First-principles data

Crystal, Symmetry, System, Functional, Remark, Result, observed
cesium lead bromide CsPbBr3, "R-3c, no. 167", "Bi dopant on a Pb site, on 1 of 6 sublattice sites", DFT (PBEsol), -, substitution energy 1.7 eV, -
intermetallic Ta8NiPt3, "P422, no. 89", -, vdW-DF-cx, -, theoretical electronic band gap 0.0 eV, -
intermetallic MgPd2Ag6(001) surface, "C2/m, no. 12", 6.0 Å thick film, r2SCAN meta-GGA, -, avg. NN distance r_NN 2.792 Å; vertical distance between the film's topmost and bottommost nuclei 4.097 Å; shortest nearest-neighbor distance 2.715 Å, -
Si5C, "Cmc21, no. 36", "N dopant on a C site, on 1 of 6 sublattice sites", vdW-DF-cx, doubtful: it includes the strain energy of another functional's geometry, substitution energy -1.5 eV, -
intermetallic MgSc2Fe, "P4/mmm, no. 123", -, DFT-LDA, -, theoretical electronic band gap 0.0 eV, -
Nb2MoSi2, P4/mbm, "Ta substituting for Mo, 1 in 6", r2SCAN meta-GGA, -, unit-cell edge length a 6.608 Å; unit cell dimension c 3.527 Å; average of the 4 shortest interatomic distances from the doping site 2.632 Å; volume change per atom 0.508 %, -
MgLaPd, P-62m, "(10-10) surface, 19.8 Å film", rev-vdW-DF2, -, theoretical electronic band gap 0.0 eV, -
strontium iridium oxide Sr4IrO6, "R-3c, no. 167", "As dopant on an O site, on 1 of 24 sublattice sites", DFT-LDA, "doubtful: the moment doesn't fit the electron count, so bands are partly filled on this k-mesh", net spin magnetisation per cell 1.926 μ_B; largest single-site spin moment (m_max) 0.484 μ_B, -
intermetallic HfCrAl4, "Pmma, no. 51", -, DFT (PBEsol), -, isotropic aggregate V_P 5.709 km/s; v_t (polycrystal) 3.168 km/s; θ_D from elastic constants 414.7 K, -
intermetallic IrRhZnGa, "F-43m, no. 216", -, r2SCAN meta-GGA, -, unit-cell edge length a 5.997 Å; crystal density 13.25 g/cm³; avg. NN distance r_NN 2.597 Å; shortest nearest-neighbor distance 2.597 Å, -
intermetallic BaCaLa(100) surface, "P4/nmm, no. 129", 7.8 Å thick film, r2SCAN+SOC, -, DOS near E_F (about ±0.2 eV) 1.627 states/eV per atom, -
Cd3Se2Te, "Fdd2, no. 43", "neutral Cd monovacancy (site 3 of 3), 24-atom supercell", r2SCAN meta-GGA, "doubtful: the moment doesn't fit the electron count, so bands are partly filled on this k-mesh", theoretical largest energy gap near the Fermi level 1.019 eV; theoretical electronic gap between occupied and empty levels 0.000 eV, -
intermetallic Ni3In(100) surface, "I4/mmm, no. 139", 7.5 Å thick film, DFT (PBEsol), -, avg. NN distance r_NN 2.479 Å; vertical distance between the film's topmost and bottommost nuclei 6.112 Å; shortest nearest-neighbor distance 2.438 Å, -
Ba3SiO5, "I4/mcm, no. 140", "Re dopant on a Si site, on 1 of 4 sublattice sites", r2SCAN+rVV10, -, net spin magnetisation per cell 1 μ_B; largest single-site spin moment (m_max) 0.392 μ_B, -
Ti12PtIn3, P4/mmm, -, HSE06 hybrid DFT, -, DOS near E_F (about ±0.4 eV) 0.913 states/eV per atom, -
strontium silver chromium telluride SrAgCrTe3, "P21/m, no. 11", "(010) surface, 8.4 Å thick film", HSE06 hybrid DFT, -, largest single-site spin moment (m_max) 3.558 μ_B, -
As2OS2, "P1, no. 1", "ultrathin sheet, layer count 2", r2SCAN+D3(BJ), -, cleavage energy 0.3 J/m², -
TeO3, R-3c, -, DFT-LDA, -, theoretical largest energy gap near the Fermi level 1.231 eV; theoretical electronic gap between occupied and empty levels 1.231 eV, band gap 3.1 eV (reanalysis of a published diffuse reflectance spectrum)
cesium gold sulfide CsAuS, "Cmcm, no. 63", "(100) surface, 10.4 Å thick film", HISS, "doubtful: the k-mesh, or the interpolation on it, may be too coarse", ionization energy 4.8 eV, -
Ba2CuGa3Al4, C222, "Tl substituting for Ga (5-fold site), 1 in 9", r2SCAN meta-GGA, -, DOS near E_F (about ±0.4 eV) 0.337 states/eV per atom, -
Heusler TiCo2Al, -, "Pt dopant on a Co site, on 1 of 16 sublattice sites", r2SCAN+rVV10, -, substitution energy -1.2 eV, -
sodium lutetium selenide NaLuSe2, "R-3m, no. 166", "(10-10) surface, 10.4 Å thick film", DFT (PBEsol), -, surface formation energy 1.3 J/m², -
Sc4H11F, Cm, "neutral Sc vacancy (next to 11 H), 32-atom cell", DFT (PBEsol), -, DOS near E_F (about ±0.4 eV) 0.090 states/eV per atom, -
Pd2FePt3Co2Ni2, "I4mm, no. 107", -, r2SCAN meta-GGA, -, DOS near E_F (about ±0.4 eV) 0.960 states/eV per atom; spin polarization near E_F -56.41 %; largest single-site spin moment (m_max) 3.171 μ_B, -
NaAlPo2(101) surface, "I4/mcm, no. 140", 10.7 Å thick film, DFT (PBEsol), -, electron affinity χ 3.6 eV, -
lacunar spinel V4GaSe8, F-43m, -, DFT (PBEsol), -, DOS near E_F (about ±0.4 eV) 0.443 states/eV per atom; spin polarization near E_F -2.69 %; largest single-site spin moment (m_max) 1.194 μ_B, -
intermetallic ScHfCuGa, "F-43m, no. 216", "neutral Sc on the Cu site, 32-atom supercell", DFT (PBEsol), -, DOS near E_F (about ±0.4 eV) 0.853 states/eV per atom; spin polarization near E_F 2.07 %; net spin magnetisation per cell 5.523 μ_B; largest single-site spin moment (m_max) 0.615 μ_B, -
ordered LiAl0.5Ga0.5Se0.5Te1.5, "P1, no. 1", -, DFT (PBEsol), -, directional harmonic mean hole mass ⟨1/m_h*⟩⁻¹ 0.400 m_0; Hill-averaged shear modulus G_H 13.26 GPa; Young's modulus (Voigt–Reuss–Hill average) 34.98 GPa; maximum zone-centre vibrational frequency of the computational cell 349.6 cm⁻¹; formation energy referenced to the C2 phases of Li2Al2SeTe3 and Li2Ga2SeTe3 0.403 meV/atom; Poisson's ratio (Hill) 0.319, -
intermetallic V4NiPd2, "Cmmm, no. 65", -, r2SCAN+rVV10, -, mean atomic volume 13 Å^3/atom, -
Mg4Pt2Ag, R-3m, -, HSE06 hybrid DFT, -, theoretical electronic band gap 0.0 eV, -
molybdenum nickel boride MoNiB2, -, "(001) surface slab, ≈13-Å-thick layer with the outermost Ni substituted by Ir, indices in the ordered crystal's lattice basis", r2SCAN meta-GGA, -, work function φ 4.8 eV, -
Na3Sr3La3OF17, P1, -, HSE06 hybrid DFT, -, unit-cell edge length a 7.290 Å; b-axis lattice constant 7.347 Å; unit cell dimension c 7.359 Å, -